First-principles data

InGa5Se4S2, isolated sheet / SevenNet-l3i5 (machine-learned potential) / alloy formation energy referenced to the corresponding In3Se2S and Ga3Se2S sheets 11.68 meV per atom
hexagonal GaTe [P63/mmc] / PBE+D3(BJ) / density of states within about 0.2 eV of the Fermi energy 0.019 states/eV per atom
CoNiGe2Si2 [R3m] / DFT (PBEsol) / cell length a 3.873 Å / length of lattice vector c 18.99 Å / crystallographic density D_x 6.444 g/cc / avg. NN distance r_NN 2.352 Å / minimum interatomic distance 2.330 Å
Sn2Ge3Se2S3 [#8] / SevenNet-l3i5 (machine-learned potential) / Voigt–Reuss–Hill shear modulus 9.18 GPa / Hill-averaged Young's modulus 24.23 GPa / maximum zone-centre phonon frequency ω_max of the modelled cell 245.5 cm⁻¹ / Hill-averaged Poisson ratio 0.320 / longitudinal acoustic velocity (polycrystalline average) 2.737 km/s / isotropic aggregate V_S 1.409 km/s
SnCSi [#156] / DFT (PBEsol) / cell length a 3.638 Å / length of lattice vector c 8.997 Å
wurtzite zinc(II) selenide [#186], neutral H in an interstitial position, 36 atoms/cell / DFT (PBEsol) / theoretical max. energy gap near E_F 0.478 eV / theoretical electronic gap between occupied and empty levels 0.384 eV; vs measured: undoped ZnSe (wurtzite, P63mc): band gap = 2.83 eV
GeC (germanium carbide) [#44] / rev-vdW-DF2 / enthalpy of formation 0.76 eV/atom
Cd3ZnTe2S2 [Cmm2] / Stillinger-Weber (force field) / average volume per atom 27.7 Å^3/atom
LaRu2P2 [I4/mmm] / DFT (r2SCAN) / density of states within about 0.2 eV of the Fermi energy 0.499 states/eV per atom
HfVMo2 [#10], Ta-for-vanadium substitution, doped with 12.5% tantalum / DFT (PBEsol) / cell length a 2.850 Å / length of lattice vector b 4.324 Å / length of lattice vector c 5.271 Å / average distance from the dopant site to its 14 nearest neighbors 2.949 Å / volume change per atom 0.938 %
RuCuAl4 [I422], (100) surface, 12.0 Å film / PET-OMAD-S (machine-learned potential) / specific surface energy 1.82 J/m^2
α-TiNI [Pmmn], sheet, 1 layer / PBE+D3(BJ) / electron work function 5.27 eV
CsMn2P2 [I4/mmm] / DFT (PBE) / density of states within about 0.4 eV of the Fermi energy 0.681 states/eV per atom / spin polarization around the Fermi energy -62.02 % / maximum site-projected spin moment 1.867 μ_B; vs measured: ordered moment = 2.94 μB (for Mn, 3.5 K, neutron powder diffraction)
SnSi2(100) slab [#119], slab thickness 8.2 Å, H-passivated / DFT (LDA) / E_vac − E_CBM 3.85 eV
Ge7C [#156] / rev-vdW-DF2 / density of states within about 0.4 eV of the Fermi energy 0.131 states/eV per atom
Ge2N2O(010) slab [#36], thickness t = 11.7 Å / WC (remark: doubtful: it includes the strain energy of another functional's geometry) / specific surface energy 1.53 J/m^2